Calculated properties

hexagonal ordered W₀.₅Mo₀.₅S₂ [P-6m2, #187], +1.2% axial strain in the [11-20] direction by PBE0@PBE → calculated band gap Eg 1.93 eV [measured: unstrained W0.5Mo0.5S2 (alloy, P63/mmc): band gap = 1.4 eV (photoluminescence at ambient conditions)]